formula  symmetry  system  theory  calculated band gap [eV]  experimental value
LaScAu2Ga2  No. 12  -  BLYP  0.00  -
Mg3CdO4  No. 187  -  r²SCAN-L  1.93  -
Zn5S2Se3  R3m  -  M08-HX  5.12  ZnS0.4Se0.6 (alloy, F-43m): band gap 2.83 eV (film, optical transmittance)
Cs2PdH2  No. 139  -  r2SCAN  1.62  -
MgTe  No. 136  external pressure of 1 GPa  GW (G0W0 from r²SCAN)  4.15  MgTe (phase not stated) at ambient pressure: band gap 3.6 eV
RuCuAl2  Fm-3m  -  LDA (VWN)  0.00  -
double perovskite LiLa2NbO6  -  biaxial ε∥ = +0.5%, (001) plane  HISS  5.82  -
double perovskite LiBa2ReO6  -  -  DSH  3.98  -